Calculated properties

YLa3O4F4 (I4mm) by DFT-PBEsol => volume 15 Å³/atom
In3AlBa (I4mm) by HSEsol => volume 27 Å³/atom
ordered In0.5Ga0.5P0.5Sb0.25As0.25 (P2) by r2SCAN+rVV10 => volume 25 Å³/atom
Ag2Rh3Sb (P-3m1) by DFT-r2SCAN => volume 16 Å³/atom
AlLaSe2 (P2_1/m) by DFT-PBEsol => volume 23 Å³/atom
Sc4GeO8 (C2/m) by DFT-r2SCAN => volume 12 Å³/atom
B6P2AsSb3 (P3m1), under biaxial strain of -0.8% in the (10-10) plane by HISS => volume 15 Å³/atom
LiSe (Immm) by BLYP => volume 21 Å³/atom
NiAuAgIn (I-4m2) by HISS => volume 16 Å³/atom
VMo3 (Fm-3m) by PET-OMat-S (machine-learned potential) => volume 15 Å³/atom
BaSb (C2/m) by SG4 => volume 38 Å³/atom
ordered LaAl0.25Ga0.75 (Cm), under biaxial strain of +1% in the (001) plane by DFT-r2SCAN => volume 29 Å³/atom
In4As3Bi (P-43m) by r2SCAN0 (remark: doubtful: the cell isn't fully relaxed) => volume 30 Å³/atom
AuCN (R3m) by r2SCAN+D3(BJ)-ATM => volume 19 Å³/atom
V3Mo2 (Fmmm) by GAM => volume 14 Å³/atom
4H-SiC, 5 GPa by MEAM (force field) => volume 10 Å³/atom; vs experiment: SiC (R3m) at ambient pressure: volume 10.35 Å³/atom (diffraction)
RbCsTe (F-43m) by DFT (LDA) => volume 50 Å³/atom
Cd4Sb3AsBr4 (Cm) by rVV10 => volume 31 Å³/atom
AgYSeS (P3m1), under biaxial strain of +0.5% in the (0001) plane by DFT-r2SCAN => volume 25 Å³/atom
Mg4Ca2Eu5Ba (I4/mmm) by DFT-PBEsol => volume 35 Å³/atom
SnIn3Au2 (R3m) by DFT-PBEsol => volume 24 Å³/atom
SiO2 (C2) by SevenNet-0+D3(BJ) (machine-learned potential) => volume 15 Å³/atom; vs experiment: SiO2 (P3121): volume 12.62 Å³/atom (diffraction)
NiYP2 (I-4m2) by DFT-r2SCAN => volume 17 Å³/atom
Rb2PdSeS (C2/m) by DFT-HSE06 => volume 28 Å³/atom